Calculated properties

crystal  symmetry  case  method  remark  result  lab value
Pb6STe5  C2/m  -  vdW-DF3-opt2  doubtful  m_h* (harmonic average over directions) 0.173 m_e  -
cubic perovskite thallium manganese fluoride  -  uniaxially strained by +2% along [001]  DFT-PBEsol  doubtful  m_h* (harmonic average over directions) 2.811 m_e  -
Rb2LiAsF6  Fm-3m  -3.6% uniaxial strain along [001], other dimensions held  DFT-r2SCAN  doubtful  m_h* (harmonic average over directions) 2.293 m_e  -
monoclinic ZnSnPb2S4  Pm  at 8 GPa  DFT (LDA)  -  m_h* (harmonic average over directions) 0.388 m_e  -
CaPbHgO2Cl2  Cm  -  HLE17  -  m_h* (harmonic average over directions) 1.830 m_e  -
monoclinic TiSi2O6  C2  -  rSCAN  -  m_h* (harmonic average over directions) 2.789 m_e  -
SiO2  Cc  +0.75% biaxial strain in the (001) plane  DFT-PBEsol  doubtful  m_h* (harmonic average over directions) 2.472 m_e  -
MgP2O6  C2/m  -  DFT-r2SCAN  doubtful  m_h* (harmonic average over directions) 1.891 m_e  -
tetragonal Ag2KPO4  I-42m  -  DFT-r2SCAN  -  m_h* (harmonic average over directions) 1.139 m_e  -
trigonal NiRbO6I  P312  -  TASK  doubtful  m_h* (harmonic average over directions) 4.270 m_e  -
orthorhombic NiSiS  Pca21  at the lattice parameters of PtSiS  DFT-r2SCAN  -  m_h* (harmonic average over directions) 0.416 m_e  -
orthorhombic SiCl2F3I  Cmce  -  r2SCAN+D3(BJ)  -  m_h* (harmonic average over directions) 1.411 m_e  -
rhombohedral TlKI2  R-3m  at 8 GPa  N12  -  m_h* (harmonic average over directions) 0.535 m_e  -
monoclinic O (oxygen)  C2/m  -  rev-vdW-DF2  doubtful  m_h* (harmonic average over directions) 2.160 m_e  -
tetragonal Na2SiMoN4  I-4  +3% biaxial strain parallel to (001)  AM05  doubtful  m_h* (harmonic average over directions) 1.695 m_e  -
orthorhombic SnHgLi2S2Se2  Fmm2  -  BEEF-vdW  -  m_h* (harmonic average over directions) 0.504 m_e  -
monoclinic ZrAg2Ca2Se4S  Cm  -  DFT-r2SCAN  -  m_h* (harmonic average over directions) 0.482 m_e  -
ilmenite-type calcium tin oxide  -  (0001) biaxial strain, ε_∥ = -4.5%, ε_⊥ = 0  TASK  doubtful  m_h* (harmonic average over directions) 2.641 m_e  -
trigonal Mg5CaAs4  P-3m1  -  DFT (LDA)  -  m_h* (harmonic average over directions) 0.206 m_e  -
LN-type zinc metastannate  -  -  WC  doubtful  m_h* (harmonic average over directions) 2.652 m_e  -
monoclinic MnCdS2  Cm  +0.5% biaxial strain parallel to (100)  DFT-PBEsol  doubtful  m_h* (harmonic average over directions) 0.658 m_e  -
rhombohedral LiK2Rb3As2  R-3m  at the lattice parameters of Rb3K2LiSb2  DFT-r2SCAN  doubtful  m_h* (harmonic average over directions) 4.146 m_e  -
wolframite-type MgWO4  P2/c  +1.5% uniaxial strain along [100], other dimensions held  mBJ  -  m_h* (harmonic average over directions) 2.954 m_e  -
monoclinic Bi4SnS7  Cm  -  DFT (LDA)  -  m_h* (harmonic average over directions) 0.439 m_e  -
Pb2NbIrO6  Fm-3m  -  HLE17  doubtful  m_h* (harmonic average over directions) 1.999 m_e  -
tetragonal BaFBr  P4/nmm  at the lattice parameters of BaFCl  WC  -  m_h* (harmonic average over directions) 0.976 m_e  -
tetragonal AlLiSiS4  I-4  -  DFT-r2SCAN  doubtful  m_h* (harmonic average over directions) 1.580 m_e  -
triclinic PdS6Br2  P-1  uniaxially strained by +1% along [001]  r2SCAN+rVV10  -  m_h* (harmonic average over directions) 1.300 m_e; energy relative to the unstrained structure 0.102 meV/atom; σ_uniaxial (tensile > 0) 0.172 GPa  -
MgHgTe2  Pmn21  -0.75% uniaxial strain along [010]  PBEsol+D3  -  m_h* (harmonic average over directions) 0.443 m_e  -
tetragonal BiBa2H  P4/nmm  -  DFT-r2SCAN  -  m_h* (harmonic average over directions) 0.330 m_e; Hill shear modulus 20.57 GPa; Young's modulus (Voigt–Reuss–Hill average) 50.19 GPa; C11 56.52 GPa; C12 17.98 GPa  -
monoclinic C24H16  P21  at 8 GPa  DFT (LDA)  doubtful: the gap is so narrow that the bands may be inverted  m_h* (harmonic average over directions) 0.929 m_e  -
wurtzite indium(III) phosphide  P63mc  -  optB86b-vdW  -  m_h* (harmonic average over directions) 0.142 m_e  InP (P63mc): hole mass = 0.25 m_e (nanostructure, in the basal plane, magneto-photoluminescence up to 29 T)